DFT results

r2SCAN predicts that orthorhombic copper germanium telluride (Imm2, No. 44) (-2.25% uniaxial strain along [001], other dimensions held) has a calculated band gap of 0.00 eV. HSE06 predicts that tetragonal HfZr3V4Ge4 (I4mm, No. 107) has a calculated band gap of 0.00 eV. HSEsol+SOC gives W2O3 (R-3c) a calculated band gap of 0.00 eV. HSEsol predicts that TiPdAu (I4mm) (-0.5% biaxial strain in the (110) plane) has a calculated band gap of 0.00 eV. LDA gives Ca4HfGe3O12 (P-1) a calculated band gap of 3.12 eV. HSE06 predicts that rhombohedral rubidium dichloroiodate (R-3m, No. 166) has a calculated band gap of 3.20 eV. rev-vdW-DF2 predicts that tetragonal Y3PdAg2 (P4/mmm, No. 123) (at 0.5 GPa) has a calculated band gap of 0.00 eV. When CdTe (P63mc) is measured, the band gap is 1.47 eV (film, UV-Vis absorption). HSE06 gives wurtzite CdTe (P63mc) (at 2 GPa) a calculated band gap of 1.71 eV. GW (G0W0 from HSE06) gives rhombohedral NaAg2YCl6 (R-3, No. 148) a calculated band gap of 5.89 eV. HSE03 predicts that orthorhombic Sn2GePb5 (Cmm2, No. 35) (+1% biaxial strain in the (001) plane) has a calculated band gap of 0.00 eV. r2SCAN predicts that orthorhombic In2B2AsSb3 (Pmm2, No. 25) has a calculated band gap of 0.00 eV. WC predicts that TiMoZn4 (P4/mmm) has a calculated band gap of 0.00 eV. PBEsol gives rhombohedral NbMoCN (R3m, No. 160) (at 2.5 GPa) a calculated band gap of 0.00 eV. HSE06 predicts that tetragonal Nb2WZn (P4/mmm, No. 123) has a calculated band gap of 0.00 eV. HSE06 predicts that tetragonal Ti2SiGeO8 (I-4m2, No. 119) has a calculated band gap of 4.42 eV. HSE06 gives Al2BPAs2 (P3m1) (+0.5% biaxial strain in the (0001) plane) a calculated band gap of 1.09 eV. When unstrained Pt (Fm-3m) is measured, the band gap is 0 eV (a metal, no gap). HISS predicts that fcc platinum (+3% uniaxial strain along [001], other dimensions held) has a calculated band gap of 0.00 eV. r2SCAN gives tetragonal PdAu2Zn (I-4m2, No. 119) a calculated band gap of 0.00 eV. SCAN gives tetragonal ZrMn2 (I4/mmm, No. 139) a calculated band gap of 0.00 eV. r2SCAN gives orthorhombic BaMg2O3 (Immm, No. 71) (at 4 GPa) a calculated band gap of 3.74 eV. HSE06 predicts that Ba7CaO8 (P-6m2) has a calculated band gap of 3.84 eV. HSE06 gives In4AlP4As (Imm2) a calculated band gap of 1.53 eV. SCAN predicts that rhombohedral ordered Mg0.4Cd0.6S (R3m, No. 160) (-0.75% biaxial strain in the (0001) plane) has a calculated band gap of 2.09 eV. WC predicts that hexagonal Sc2Se (P63/mmc, No. 194) has a calculated band gap of 0.00 eV. HSE06 predicts that BeAg2I3Br (Cm) has a calculated band gap of 3.59 eV. HSE12 predicts that tetragonal Rh3Zn (P4/mmm, No. 123) (on the lattice of Cu3Zn) has a calculated band gap of 0.00 eV. When BaTiO3 (Pm-3m) is measured, the band gap is 3.41 eV (thermal gap from high-temperature equilibrium conductivity (above 600 C), conductivity minimum vs PO2). HSE06 gives cubic perovskite barium titanium oxide a calculated band gap of 3.26 eV. Experimentally, Cu2CdSnS4 (I-42m) at ambient pressure has a band gap of 1.45 eV. revPBE0 gives stannite Cu2CdSnS4 (I-42m) (at 6 GPa) a calculated band gap of 2.05 eV. HSE06 gives Cu2ZnAl2Se5 (Cm) a calculated band gap of 1.69 eV. HSE06 gives tetragonal CaNi3B (P4mm, No. 99) a calculated band gap of 0.00 eV. LDA gives rhombohedral Pt3Pd5 (R-3m, No. 166) a calculated band gap of 0.00 eV. When Ga0.75Al0.25As (alloy, F-43m) is measured, the band gap is 1.81 eV (film, 300 K, direct, reflectivity). WC gives tetragonal ordered Ga0.75Al0.25As (P-4m2, No. 115) a calculated band gap of 0.75 eV.